First-principles data

According to PBEsol, L12 MnPt3 has a lattice parameter a of 3.873 Å, a ρ of 18.30 g/cc, a ⟨d_NN⟩ of 2.739 Å and a Mn–neighbour distance averaged over the 12 closest atoms of 2.739 Å. Experiment gives it a = 3.897 Å (diffraction).
At the PET-OMAD-S (machine-learned potential) level, AuRhCu2 [P4/mmm] (remark: doubtful: it relaxed to a cell whose proportions differ from the given one's by over 8%) shows an atomic volume of 13.3 Å³ per atom.
According to PBEsol, Sc5AlN6 [Pmmm] has an enthalpy of formation of -1.89 eV per atom.
According to PBEsol, Ga2Al2PAs3 [R3m] (with the lattice vectors of In2Al2PAs3) has a lowest Γ-point phonon frequency excluding acoustic modes (imaginary reported as negative) of 56.28 cm⁻¹.
At the DD-PBE0 level, KB3S5 [P1] (under uniaxial strain of +2.4% in the [010] direction) shows a theoretical band gap of 4.45 eV.
At the PBEsol level, La6Tl3In [Pmm2] (remark: doubtful) shows a near-Fermi-level density of states (DOS, window half-width ≈ 0.2 eV) of 1.002 states/eV per atom.
At the BLYP level, Cu2ZnSiS2Se2 [Fmm2] ((001) in-plane biaxial strain of -2%) shows an atomic volume of 21.0 Å³ per atom.
At the vdW-DF-C09 level, SrMoF6 [I4/m] shows a near-Fermi-level density of states (DOS, window half-width ≈ 0.2 eV) of 0.973 states/eV per atom, a spin polarization near the Fermi level of 100 % and a maximum atom-resolved spin moment of 1.615 μ_B.
According to rev-vdW-DF2, SrPt4In [F-43m] has an enthalpy of formation of -0.63 eV per atom.
At the PBEsol level, CaPdAu6 [I4/mmm] (remark: without LO-TO splitting) shows a maximum zone-center phonon frequency (no LO-TO splitting) of 250 cm⁻¹.
At the LDA level, HfTiIr2Au2Ga2 [P-4m2] shows a near-Fermi-level density of states (DOS, window half-width ≈ 0.2 eV) of 0.482 states/eV per atom.
At the PBEsol level, B4N2PAs [P3m1] shows a lowest Γ-point phonon frequency excluding acoustic modes (imaginary reported as negative) of 145.3 cm⁻¹.